Calculated properties

| Compound | Space group | System | Theory | Remark | Result | lab value |
|---|---|---|---|---|---|---|
| PtNiSi2 | Pmn2_1 | (100) in-plane biaxial strain of -0.8% | PBE | - | cell length a 3.551 angstrom; b lattice parameter 5.362 angstrom; c-axis length 5.798 angstrom; theoretical density 9.325 g cm⁻³; average nearest-neighbour interatomic distance 2.363 angstrom; distance from platinum to the closest atom in its first coordination shell 2.357 angstrom | - |
| CdZnTe2 | R3m | (0001) in-plane biaxial strain of -3% | bond-order (force field) | - | strain energy E_s 11.97 meV per atom; average in-plane stress (σ_xx + σ_yy)/2 (tensile > 0) -2.243 GPa | - |
| γ-titanium monoaluminide | P4/mmm | ε_[100] = +2%, uniaxial | EAM (force field) | - | lowest ω_opt(Γ) (< 0 if imaginary) 271.3 1/cm | - |
| zirconium(III) nitride | P6_3/mmc | ε_[0001] = +1%, uniaxial | PBEsol | doubtful | average electron speed at the Fermi level 4.753 10⁵ m/s | - |
| Ni3Al4 | C2/m | +1.2% biaxial strain in the (100) plane | PET-OMAD-S (machine-learned potential) | - | strain energy E_s 1.559 meV per atom; average in-plane stress (σ_xx + σ_yy)/2 (tensile > 0) 1.712 GPa | - |
| FeNiCdPb | P4mm | - | PET-OMat-S (machine-learned potential) | without LO-TO splitting | highest phonon wavenumber at q = 0 (without LO–TO splitting) 167 1/cm | - |
| clinoenstatite (MgSiO3) | P21/c | - | PBEsol | - | average volume per atom 10.4 Å^3/atom | volume 10.45 Å³/atom (diffraction) |
| Ta2W2Mo3 | C2/m | - | PET-OMat-S (machine-learned potential) | without LO-TO splitting | highest phonon wavenumber at q = 0 (without LO–TO splitting) 229 1/cm | - |
| fluorite-type strontium difluoride | - | (001) in-plane biaxial strain of -2.25% | PBEsol | - | theoretical density 4.472 g cm⁻³; average nearest-neighbour interatomic distance 2.475 angstrom; distance from fluorine to the closest atom in its first coordination shell 2.475 angstrom; longest center-to-vertex distance in the F coordination polyhedron 2.475 angstrom; out-of-plane strain ε_⊥ for the (001) orientation 1.779 % | unstrained SrF2 (fluorite, Fm-3m): density 4.24 g/cm³ |
| SrCaTi2O6 | I-42m | - | PBE+U | - | calculated band gap E_g 2.48 eV | - |
| NaMnBi | P4/nmm | (110) in-plane biaxial strain of +0.75% | vdW-DF-cx | - | net magnetic moment μ 0.00 Bohr magnetons per atom | - |
| ScInN2 | C2/m | +4.5% biaxial strain in the (001) plane, other dimensions held | PBEsol | - | electron effective mass m* 0.12 m_e | - |
| AuCuSn2 | Pmma | - | PBE | - | electronic density of states near the Fermi level (within about 0.2 eV) 0.348 states/eV per atom | - |
| Pb2Si2CGe3 | Cmm2 | - | PBE | - | average volume per atom 23.7 Å^3/atom | - |
| PdPt3Ge4 | Pm | (010) in-plane biaxial strain of +0.75% | PET-OMAD-S (machine-learned potential) | - | average volume per atom 16.1 Å^3/atom | - |
| GaAlN2 | P3m1 | - | PBE+D2 | - | average volume per atom 11.1 Å^3/atom | - |
| PbSi3C3Sn | P3m1 | +1.5% shear strain between [1-100] and [0001] | rVV10 | - | average nearest-neighbour interatomic distance 2.081 angstrom; distance from carbon to the closest atom in its first coordination shell 1.914 angstrom; longest center-to-vertex distance in the C coordination polyhedron 1.934 angstrom | - |
| BaSrGa8 | C2/m | +2% strain along [100], no Poisson relaxation | PET-MAD-S 1.6 (machine-learned potential) | - | strain energy E_s 2.476 meV per atom; axial stress under uniaxial loading (tensile positive) 1.776 GPa | - |
| TiTaRu2 | Fm-3m | - | PBE | doubtful | electronic density of states near the Fermi level (within about 0.2 eV) 0.871 states/eV per atom | - |
| Ni8SiGe3 | P-6m2 | P = 12 GPa | LDA | - | calculated band gap E_g 0.00 eV | - |
| wurtzite cadmium(II) telluride | P6_3mc | ε_[1-100] = -0.5%, uniaxial | PBEsol | - | electron effective mass m* 0.06 m_e | unstrained CdTe (zincblende, F-43m): electron mass 0.1 m_e |
| KLiMnO3 | Cmcm | - | PBE+U | - | max. atomic spin moment m_s 2.940 Bohr magnetons | - |
| Al5P2As3 | Imm2 | constrained to the Ga5P2As3 lattice | WC | - | calculated smallest direct gap 1.365 eV | - |
| LaYNb2O8 | C2 | +2.25% [100]/[010] shear strain | PBEsol | - | average nearest-neighbour interatomic distance 1.962 angstrom; distance from oxygen to the closest atom in its first coordination shell 1.847 angstrom; longest center-to-vertex distance in the O coordination polyhedron 1.932 angstrom | - |